DFT results

Task: estimate the B3LYP result for SnPbSeTe (Pmn21) (pressure: 6 GPa).
Answer: computed band gap 0.99 eV

Q: What does PBE+D3(BJ) give for Sn2S3Se (P3m1) (+2.25% shear strain between [11-20] and [1-100])?
A: The mean distance to the nearest neighbour is 2.597 Å, the shortest distance from Se to its first shell of neighbours is 2.681 Å and the longest distance from Se to its first shell of neighbours is 2.702 Å.

Q: What does DFT-r2SCAN give for Ru4GeSi3 (R3) (+2.4% uniaxial strain along [0001])?
A: The lattice constant a is 6.650 Å, the lattice constant c is 8.492 Å, the density is 8.597 g/cm³, the mean distance to the nearest neighbour is 2.397 Å, the shortest distance from Si to its first shell of neighbours is 2.383 Å and the longest distance from Si to its first shell of neighbours is 3.049 Å.

Task: estimate the DFT-PBEsol result for TaNbSb2O10 (Pm) ((100) plane strained biaxially by -0.75%).
Answer: mean electron effective mass 0.53 m_e

Task: estimate the DFT-PBEsol result for BaIn2 (P4/nmm) (remark: doubtful).
Answer: elastic constant C44 14.45 GPa, Poisson's ratio (Hill average) 0.231, longitudinal speed of sound in a polycrystal 2.911 km/s, transverse speed of sound in a polycrystal 1.721 km/s and elastic Debye temperature 176.6 K

Q: What does PBE+D3(BJ) give for Ca2NBr (R-3m)?
A: The computed band gap is 2.35 eV.

Task: estimate the PET-MAD-S 1.6 (machine-learned potential) result for Hf3Zr4C2N5 (I4mm) (remark: without LO-TO splitting).
Answer: highest zone-center phonon frequency 559 cm-1

Q: What does DFT-PBE give for ScAlGa2N4 (Pm)?
A: The mean distance from the Sc site to its 4 nearest neighbours is 2.074 Å.

When unstrained CuGaO2 (R-3m) is measured, the volume is 11.32 Å³/atom (diffraction).
Task: estimate the DFT (LDA) result for 2H-CuGaO2 (P63/mmc) (-0.5% biaxial strain in the (11-20) plane).
Answer: volume 10.5 Å³/atom

Task: estimate the PET-OMAD-S (machine-learned potential) result for TaSi2CGe2 (P3m1).
Answer: formation energy 0.25 eV/atom

Q: What does DFT (LDA) give for MnNiP2S6 (C2) ((001) plane strained biaxially by -3.6%)?
A: The largest spin moment on one atom is 3.773 μB, the energy relative to the unstrained cell is 26.89 meV/atom and the mean in-plane stress, positive in tension is -7.230 GPa.

Task: estimate the LAK result for Hf3Zr3Ge2O16 (C2).
Answer: computed band gap 4.84 eV

Task: estimate the DFT-PBEsol result for ordered Hf0.6Ti0.4N (R-3m) (-1% [0001] uniaxial strain).
Answer: mean transverse strain 0.297 %

Task: estimate the SevenNet-0 (machine-learned potential) result for MgZnF4 (Cmmm).
Answer: bulk modulus 93 GPa

Task: estimate the DFT-PBE result for Au2PbPSb (Amm2) (+1.5% biaxial strain in the (001) plane).
Answer: lattice constant a 12.27 Å, lattice constant b 3.670 Å, lattice constant c 12.06 Å, density 9.219 g/cm³, mean distance to the nearest neighbour 2.535 Å and shortest distance from Sb to its first shell of neighbours 2.547 Å

Task: estimate the MACE-MPA-0 (machine-learned potential) result for AgAlGe (F-43m).
Answer: volume 19.8 Å³/atom

Task: estimate the DFT-PBE result for Mo2Fe (Fmmm) (+1% uniaxial strain along [001]).
Answer: net magnetic moment 0.70 μB/atom

Q: What does LAK give for Pd5BiSn (R3m)?
A: The density of states within about 0.2 eV of the Fermi level is 0.467 states/eV per atom.

Task: estimate the MACE-MPA-0 (machine-learned potential) result for NbZr2Al3N6 (P3m1).
Answer: volume 10.3 Å³/atom

Task: estimate the GFN1-xTB (tight binding) result for Ru9Rh (P-6m2) (-2% biaxial strain in the (0001) plane).
Answer: volume 13.7 Å³/atom

Q: What does MACE-MPA-0 (machine-learned potential) give for Ti4In2CN (P-3m1) (-1.5% [11-20] uniaxial strain)?
A: The volume is 14.8 Å³/atom.

Task: estimate the LDA (VWN) result for LaNiGa2 (Cmmm) (pressure: 12 GPa).
Answer: density of states within about 0.2 eV of the Fermi level 0.694 states/eV per atom

Q: What does DFT-PBE give for SrC2N2Te2 (C2/c) (remark: doubtful: it includes the strain energy of another functional's geometry)?
A: The formation energy is -0.14 eV/atom.

Q: What does PET-OMat-S (machine-learned potential) give for Co2Ge (Pnma)?
A: The formation energy is -0.15 eV/atom.

Task: estimate the PBE+U result for VTaO4 (Cmmm).
Answer: net magnetic moment 0.33 μB/atom

As measured, SnO2 (Pbcn) has a band gap of 3.74 eV (film, optical transmission).
Q: What does HSEsol give for alpha-PbO2-type SnO2 (pressure: 8 GPa)?
A: The computed smallest direct gap is 3.056 eV.

Q: What does DFT-PBEsol give for Sn3Si4Ge7 (R3m) (R3m order with 43% unlike pairs)?
A: The energy relative to the R3m order with 29% unlike pairs is -0.046 meV/atom.

Q: What does DFT-PBEsol give for TaSbO5 (Cmcm)?
A: The volume is 18.4 Å³/atom.

Q: What does HSEsol give for ZrTi3O8 (Cm) (+1.6% biaxial strain in the (100) plane)?
A: The computed band gap is 4.26 eV.

Q: What does DFT-PBEsol give for InAl3P2As2 (R3m) (under biaxial strain of -2.25% in the (0001) plane, other dimensions fixed)?
A: The hole mass (harmonic mean over directions) is 0.289 m_e, the energy relative to the unstrained cell is 13.88 meV/atom and the mean in-plane stress, positive in tension is -4.496 GPa.

Q: What does DFT-r2SCAN give for Ag2BiO3 (Pc) (+2.25% shear strain between [100] and [010])?
A: The mean distance to the nearest neighbour is 2.149 Å, the shortest distance from O to its first shell of neighbours is 2.092 Å and the longest distance from O to its first shell of neighbours is 2.346 Å.

Q: What does PET-OMat-S (machine-learned potential) give for KCuCl2 (P4/mmm)?
A: The formation energy is -1.01 eV/atom.